DFT results

* SiSn (Ama2): GFN1-xTB (tight binding) atomic volume 27 Å³/atom
* Ru$_7$Ir$_3$ (P3m1): DFT (PBE) electronic density of states near the Fermi level (within about 0.2 eV) 0.851 states/eV per atom
* Si$_5$Ge$_2$CSn$_2$ (Imm2), external pressure of 1.5 GPa: r2SCAN meta-GGA D(E$_F$) 0.123 states/eV per atom
* KPtIn (F$\bar{4}$3m): DFT (PBE) formation energy per atom 0.0 eV atom⁻¹
* K$_3$TeF (Pm$\bar{3}$m): PBE+D3(BJ) atomic volume 29 Å³/atom
* ordered MgS$_{0.8}$Te$_{0.2}$ (I$\bar{4}$m2): DFT (PBEsol) harmonic mean of the directional hole effective masses 0.609 mₑ
* MnFePt$_6$ (P4/mmm): WC net magnetic moment μ 1.1 μB/atom
* WReO$_6$ (P4/mmm): DFT (PBE) (remark: doubtful: it includes the strain energy of another functional's geometry) formation energy per atom -1.9 eV atom⁻¹
* EuZn$_2$Ge$_2$ (P4/nmm): PBE+U a-axis lattice constant 4.362 angstrom, length of lattice vector c 10.80 angstrom [experiment: a = 4.309, c = 10.793 Å (single crystal, single-crystal X-ray diffraction)]
* cubic CsPbF$_3$, external pressure of 2 GPa: PET-MAD-S 1.6+D3(BJ) (machine-learned potential) shear modulus (VRH average) 19.19 GPa, VRH Young's modulus 51.52 GPa, single-crystal elastic constant C11 119.9 GPa, single-crystal elastic constant C12 21.74 GPa, single-crystal elastic constant C44 8.99 GPa, ν (Hill average) 0.342
* Cd$_7$Sb (P4/mmm): MACE-MPA-0 (machine-learned potential) wavenumber of the lowest-lying optical phonon at the Brillouin zone centre (negative if imaginary) -25.50 cm⁻¹
* Ge$_2$SbInS$_5$ (P3m1): HSE06 hybrid DFT (remark: doubtful: the gap is so narrow that the bands may be crossed or inverted) computed direct band gap 0.139 eV